Computed values

Be2GeSiP4(102) surface (I-4, no. 82) by r²SCAN -> surface energy γ 1.22 J/m²
Y2CaTe4 (P2/m, no. 10), V_{Te}⁰ center, Te-rich by r2SCAN+rVV10 -> formation energy E_f 3.61 eV
Cu2PbSiS4 (P3221, no. 154) by r2SCAN+rVV10 -> volumetric mass density 5.17 g cm⁻³, decomposition energy ΔEd (compound minus competing phases) 14 meV/atom, cohesive energy 4.14 eV per atom; vs experiment: Cu2PbSiS4 (α, trigonal): density 5.0664 g/cm³ (calculated from X-ray cell)
Co2Sm3Ge3 (Cmcm, no. 63) by GGA-PBEsol -> volumetric mass density 8.46 g cm⁻³, decomposition energy ΔEd (compound minus competing phases) 32 meV/atom, total density of states (TDOS) at EF 0.72 per eV per atom
ScKS2(10-14) surface (R-3m, no. 166) by r²SCAN -> VBM depth below vacuum 4.93 eV
spinel Rh2MnO4 by r2SCAN+U+rVV10 -> elastic shear modulus 48 GPa, modulus of elasticity in tension 134 GPa
YBi7Zn16V8O48 (P1) by HSE -> theoretical electronic band gap 4.06 eV
Ag2PS3 (P21/c, no. 14) by r2SCAN+rVV10 -> magnetic moment per atom 0.00 Bohr magnetons per atom
Cd2P2Se6 (R-3, no. 148) by HSE06+D3 -> theoretical electronic band gap 2.29 eV; vs experiment: band gap 2.29 eV
Hf3MgN4 (Cmmm, no. 65) by r²SCAN -> mean atomic volume 11.3 Å³ per atom
Zr4O(11-26) surface (R-3, no. 148) by the study of adsorption in HSE06+D4 (starting from r2SCAN's structures) -> energy of adsorption of hydrogen from D4-corrected HSE06 -1.51 eV
Zn2CdMgO4 (I-42m, no. 121) by HSE -> formation enthalpy -1.68 eV per atom